With HSE06+D3(BJ)-ATM, we obtain for Ca2In2O5 (#46) a calculated band gap of 2.26 eV.

With GW (G₀W₀@PBE), we obtain for SnGeO4 (#65) a calculated band gap of 2.76 eV.

Calculations on orthorhombic perovskite SrSnO3 (#62) with r2SCAN yield a calculated band gap of 2.26 eV. As measured, it has an optical gap of 3.88 eV (298 K, direct allowed, undoped sample, UV-visible absorption).

With AM05, we obtain for TiCr3N2 (#44) (on the lattice of TiMo3N2) (remark: doubtful) a calculated band gap of 0.00 eV.

Calculations on TiNi4Al (#216) (-2.4% biaxial strain in the (001) plane) with LAK yield a calculated band gap of 0.00 eV.

With PBEsol+D3(BJ), we obtain for LuF3 (#164) (+1.5% shear strain between [1-100] and [11-20]) a calculated band gap of 6.74 eV.

With PBE, we obtain for CdZnO2 (#160) (+3% biaxial strain in the (10-10) plane, other dimensions held) a calculated band gap of 0.00 eV.

With r2SCAN, we obtain for a 2D sheet of Sb2Se2Te (+2.25% biaxial strain in its plane) a calculated band gap of 0.70 eV.

With LDA, we obtain for WMoTe4 (P-6m2) (+0.8% biaxial strain in the (0001) plane) a calculated band gap of 0.64 eV.

Calculations on LaZrTaO6 (#149) (on the lattice of LaTiTaO6) with PBEsol yield a calculated band gap of 4.06 eV.

Calculations on TiO2 (#141) (on the lattice of HfO2) with PBE0 yield a calculated band gap of 3.90 eV. Measurements on unstrained TiO2 (phase not stated) find a band gap of 3.2 eV.

With r2SCAN, we obtain for IrCu (#221) a calculated band gap of 0.00 eV.

With PBE0, we obtain for omeiite (OsAs2) a calculated band gap of 1.98 eV. Experimentally, it has an optical gap of 0.9 eV (298 K, diffuse reflectance).

Calculations on Na2LiSbO4 (#187) (+0.5% biaxial strain in the (0001) plane) with HSE03 yield a calculated band gap of 0.00 eV.

With PBE0, we obtain for rhombohedral BaTiO3 (#160) (+2% biaxial strain in the (0001) plane) a calculated band gap of 4.84 eV. Measurements on BaTiO3 (P4mm) find a band gap of 3.2 eV (undoped).

With LDA, we obtain for Tl2PbSnICl5 (Pmmm) (on the lattice of Cs2PbSnICl5) a calculated band gap of 1.05 eV.

Calculations on HfSiO4 (#216) (+1% biaxial strain in the (001) plane) with GW (G₀W₀@LDA) yield a calculated band gap of 7.26 eV. Measurements on unstrained HfSiO4 (amorphous) find a band gap of 6.0 eV.

Calculations on tetragonal GeO2 (-1.5% uniaxial strain along [001]) with HSE06@PBE yield a calculated band gap of 3.35 eV. When unstrained GeO2 (rutile, P42/mnm) is measured, the band gap is 4.68 eV.

Calculations on laffittite (AgHgAsS3) (-1% biaxial strain in the (001) plane) with mBJ yield a calculated band gap of 1.78 eV. When unstrained AgHgAsS3 (Cc) is measured, the optical gap is 1.9 eV (at an unstated temperature).

With GW (G₀W₀@PBE), we obtain for Ca3PCl3 (#221) a calculated band gap of 3.45 eV.

With HSE06, we obtain for BaSe3 (P-421m) (-3% uniaxial strain along [100]) a calculated band gap of 1.63 eV. In the lab, unstrained BaSe3 (P-421m) shows a band gap of 1.6 eV (powder, optical absorption edge).

Calculations on GaAlSb2 (P3m1) with HSE06@PBE yield a calculated band gap of 0.73 eV.

With GW (G₀W₀@LDA), we obtain for CuAu-ordered Ga2AsP (P-4m2) (-3% biaxial strain in the (001) plane) a calculated band gap of 1.40 eV. Experimentally, unstrained GaP0.5As0.5 (alloy, F-43m) has a band gap of 2.05 eV.

Calculations on hcp Lu (+3% biaxial strain in the (0001) plane) with PBEsol+SOC yield a calculated band gap of 0.00 eV. Measurements on unstrained Lu (P63/mmc) find a band gap of 0 eV (a metal, no gap).

Calculations on wurtzite CdSe with WC yield a calculated band gap of 0.69 eV. Experimentally, it has a band gap of 1.74 eV (hexagonal).

With HSE06, we obtain for GaB3SbAs3 (#46) a calculated band gap of 1.00 eV.

Calculations on Th2N2Se (#139) with HSE03 yield a calculated band gap of 2.41 eV.

With GLLB-SC, we obtain for Hf2SiGe3N8 (#8) a calculated band gap of 2.39 eV.

With PBEsol, we obtain for Ba3SrTa2O9 (P-3m1) (+2% biaxial strain in the (11-20) plane, other dimensions held) a calculated band gap of 3.35 eV.

With PBE, we obtain for TaMoCo3Ni3 (#6) (-0.75% biaxial strain in the (001) plane) a calculated band gap of 0.00 eV.

With PBE, we obtain for Mg5Se2Te3 (#12) (+2.25% shear strain between [100] and [010]) a calculated band gap of 0.77 eV.

Calculations on BaSrHf2O6 (#123) with PBE+SOC yield a calculated band gap of 3.60 eV.